Computed values

Crystal & Symmetry & Case & expt. & Functional & V/N [Å³ per atom] \\
\hline
trigonal LuYLa2O6 & P3m1 & -3% biaxial strain in the (0001) plane & - & GGA-PBE & 14 \\
rhombohedral Mg2PI & R3m & - & - & PBE+D3 & 30 \\
Ca2TiSnO6 & Pmm2 & - & - & GGA-PBEsol & 13 \\
rhombohedral InSc4N5 & R-3m & +1.5% biaxial strain in the (0001) plane & - & PET-MAD-S 1.6 (machine-learned potential) & 12 \\
tetragonal Zn3Ag3Au2 & P4mm & - & - & GGA-PBEsol & 16 \\
rhombohedral Sn6Ge3Si & R3m & - & - & MACE-MPA-0 (machine-learned potential) & 30 \\
gallium monoarsenide & - & -2% biaxial strain in the (110) plane & unstrained GaAs (F-43m): volume 22.59 Å³/atom (diffraction) & PBE+D3 & 23 \\
cubic trihafnium tetranitride & I-43d & +2.4% biaxial strain in the (001) plane & - & GGA-PBEsol & 15 \\
orthorhombic Ti3SrBa2O9 & Cmmm & -1% biaxial strain in the (001) plane & - & rigid-ion Morse (force field) & 12 \\
monoclinic AlGa5Sb6 & Cm & - & - & PBE+D3 & 30 \\
α-ditantalum carbide & P-3m1 & -1% biaxial strain in the (0001) plane & unstrained Ta2C (P-3m1): volume 13.77 Å³/atom (293 K, diffraction) & PET-MAD-S 1.6 (machine-learned potential) & 14 \\
hexagonal WC & P-6m2 & - & volume 10.38 Å³/atom (300 K, diffraction) & SevenNet-0 (machine-learned potential) & 11 \\
rocksalt caesium chloride & Fm-3m & at 4 GPa & CsCl (Fm-3m) at ambient pressure: volume 43.24 Å³/atom (diffraction) & GGA-PBE & 36 \\
chalcopyrite silver gallium disulfide & - & - & volume 21.15 Å³/atom (diffraction) & GGA-PBEsol & 21 \\
cubic BiRb3 & - & -1.6% uniaxial strain along [110] & - & GGA-PBEsol & 44 \\
trigonal Mo2S2TeSe & P3m1 & -1% uniaxial strain along [11-20] & - & rev-vdW-DF2 & 20 \\
hexagonal Zn2CaBaGe2 & P-6m2 & - & - & GGA-PBE & 25 \\
hexagonal WZrN2 & P-6m2 & - & - & GGA-PBEsol & 11 \\
orthorhombic NiCo4Si10 & Immm & - & - & GFN1-xTB (tight binding) & 14 \\
orthorhombic Ni3Pt3Fe2 & Pmm2 & +0.8% biaxial strain in the (001) plane & - & GGA-PBE & 13 \\
hexagonal MoWN2 & P-6m2 & P-6m2 order with 25% unlike pairs & - & GGA-PBE & 10 \\
ZrW2N3 & I4/mmm & - & - & r²SCAN & 11 \\
B2 MoW & Pm-3m & - & - & PET-MAD-S 1.6 (machine-learned potential) & 16 \\
8H-carborundum & - & +0.75% biaxial strain in the (0001) plane & unstrained SiC (8-layer polytype, P63mc): volume 10.34 Å³/atom (diffraction) & GGA-PBE & 11 \\